DFT results

According to r²SCAN, Ti2O (dititanium monoxide) in P4_2/mnm, No. 136 has a volume of 12.2 Å³/atom.
According to r2SCAN+rVV10, CsCuTiSeS2 in Cmc2_1, No. 36 has an energy of formation of -1.25 eV/atom.
At the r²SCAN level, the (10-10) surface of WPd3 in P63/mmc shows a work function of 4.92 eV.
At the r2SCAN0 level, ZnPd7BrF15 in P1, No. 1 shows a density of 6.33 g/cm³.
At the r2SCAN+U ΔSCF, scaled to measurement level, LiCaLuMg3N4 in Pm, No. 6 shows an estimated energy of Ce³⁺'s lowest 4f-5d absorption of 1.59 eV.
According to r²SCAN, the (02-21) surface of Ta3Au in R-3m has a surface energy of 2.18 J/m2.
According to r²SCAN, Na2V6C11 in Fmmm has a calculated band gap of 0.00 eV.
At the r²SCAN level, cubic dilithium sulfide shows an energy of formation of -1.51 eV/atom. As measured, Li2S (Fm-3m) has a formation enthalpy of -440 kJ/mol, or -1.52 eV/atom (298 K, thermochemical tables).
At the r2SCAN+rVV10 level, Cs2SnGeBr6 in R3, No. 146 shows a density of 4.30 g/cm³, an energy above competing phases of 19 meV/atom and a cohesive energy of 3.09 eV/atom.
At the r²SCAN level, the AlIr2O6(110) surface in P4_2/mnm, No. 136 shows a surface energy of 1.74 J/m2.
At the r²SCAN level, ScW2Mo in P3m1, No. 156 shows a volume of 17.8 Å³/atom.
At the r²SCAN level, the ErPt2Ga(10-12) surface in P6_3/mmc, No. 194 shows a work function of 4.00 eV.
At the r²SCAN level, Ca4H5(NH)(NH2) in C2/m, No. 12 shows a net moment of 0.00 μB/atom.
According to r²SCAN, CsGe in P-43n, No. 218 has a density of 4.19 g/cm³, an energy above competing phases of -163 meV/atom and a cohesive energy of 2.60 eV/atom. Measurements on CsGe (P-43n) find a density of 4.28 g/cm³ (cubic).
According to HSE, CdAs2 in I4122 has a calculated least direct gap of 1.50 eV, a calculated band gap with spin-orbit coupling of 0.92 eV, a density of 5.69 g/cm³ and an energy above competing phases of 6 meV/atom. In the lab, it shows a band gap of 1.0 eV (approximate value, crystalline) and a density of 5.88 g/cm³ (tetragonal).
According to r2SCAN+rVV10, the Ca4As2O(101) surface in I-42d, No. 122 (remark: may be polar) has a surface energy of 0.91 J/m2.
At the r²SCAN level, PbCd3Si2O9 in P2_1/c, No. 14 shows a bulk modulus of 130 GPa.
According to HSE, La6Bi8O21 in C2/m, No. 12 has a calculated band gap of 3.18 eV.
At the HSE level, Cu2MgSiSe3S in Pmn2_1, No. 31 shows a calculated band gap of 2.46 eV.
According to r²SCAN, the BeCoAlO4(121) surface in Pnma, No. 62 (without spin polarization) has a surface energy of 2.20 J/m2.
At the r2SCAN+rVV10 level, the CoSn-type RhPb(20-21) surface shows a surface energy of 1.25 J/m2.
According to r²SCAN, HfNb4O8 in Cmce, No. 64 has a calculated band gap of 0.97 eV.
According to HSE, Cs8(SH)4(SeH)3F in Pm, No. 6 has a calculated least direct gap of 3.67 eV and a calculated band gap with spin-orbit coupling of 3.65 eV.
At the r2SCAN+D4 level, the Hf5TiTe4(100) surface in Cmmm, No. 65 shows a work function of 3.99 eV.